{"formula": "Fe5Pt2PdNi2 intermetallic", "sg": "P4/mmm", "case": "biaxially strained by +1.2% in the (100) plane", "xc": "DFT-PBEsol", "lattice parameter c [angstrom]": 18.21, "calculated density [g/cm3]": 11.79, "average nearest-neighbour interatomic distance [angstrom]": 2.542, "distance from iron to the closest atom in its first coordination shell [angstrom]": 2.498, "d_max from Fe to its first coordination shell [angstrom]": 2.672, "lattice strain perpendicular to the (100) planes [%]": -0.731}
{"formula": "Ba2HfGeO6", "sg": "P4/mmm", "case": "ε_[100] = +1%, uniaxial", "xc": "DFT-PBEsol", "lattice parameter c [angstrom]": 7.888, "calculated density [g/cm3]": 7.800, "average nearest-neighbour interatomic distance [angstrom]": 2.132, "distance from oxygen to the closest atom in its first coordination shell [angstrom]": 1.851, "d_max from O to its first coordination shell [angstrom]": 2.061, "strain averaged over the two transverse directions [%]": -0.227}
{"formula": "praseodymium titanium germanide PrTiGe", "sg": "P4/nmm", "case": "biaxially strained by +0.8% in the (100) plane", "xc": "DFT-PBEsol", "lattice parameter c [angstrom]": 7.813, "calculated density [g/cm3]": 6.866, "average nearest-neighbour interatomic distance [angstrom]": 2.793, "distance from titanium to the closest atom in its first coordination shell [angstrom]": 2.679, "d_max from Ti to its first coordination shell [angstrom]": 2.845, "lattice strain perpendicular to the (100) planes [%]": -1.903, "expt.": "unstrained PrTiGe (P4/nmm): a = 4.136, c = 7.913 Å (powder X-ray diffraction)"}
{"formula": "Sr2Pd3CuBi4 intermetallic", "sg": "P-4m2", "case": "ε_[100] = -0.8%, uniaxial", "xc": "DFT-r2SCAN", "lattice parameter c [angstrom]": 11.15, "calculated density [g/cm3]": 9.126, "average nearest-neighbour interatomic distance [angstrom]": 2.903, "distance from palladium to the closest atom in its first coordination shell [angstrom]": 2.713, "d_max from Pd to its first coordination shell [angstrom]": 2.803, "strain averaged over the two transverse directions [%]": 0.331}
{"formula": "Pb4GeS2Se3", "sg": "R-3m", "case": "biaxially strained by -1% in the (11-20) plane", "xc": "DFT-HSE06", "lattice parameter c [angstrom]": 51.46, "calculated density [g/cm3]": 7.561, "average nearest-neighbour interatomic distance [angstrom]": 2.925, "distance from sulfur to the closest atom in its first coordination shell [angstrom]": 2.949, "d_max from S to its first coordination shell [angstrom]": 2.982, "lattice strain perpendicular to the (11-20) planes [%]": 0.713}
{"formula": "SiNH6F", "sg": "R3m", "case": "at 1 GPa", "xc": "HSE06+D3", "remark": "doubtful: two programs disagree under rev-vdW-DF2", "lattice parameter c [angstrom]": 14.79, "distance from hydrogen to the closest atom in its first coordination shell [angstrom]": 1.051}
{"formula": "calcium hafnium oxide Ca4Hf3O10", "sg": "I4/mmm", "xc": "DFT-HSE06", "remark": "doubtful: two programs disagree under PBEsol", "lattice parameter c [angstrom]": 28.19}
{"formula": "CsNa2SbSe4", "sg": "I-42m", "case": "ε_[100] = +0.8%, uniaxial", "xc": "DFT-HSE06", "lattice parameter c [angstrom]": 9.276, "calculated density [g/cm3]": 3.716, "average nearest-neighbour interatomic distance [angstrom]": 2.747, "distance from selenium to the closest atom in its first coordination shell [angstrom]": 2.478, "d_max from Se to its first coordination shell [angstrom]": 2.478, "strain averaged over the two transverse directions [%]": -0.273}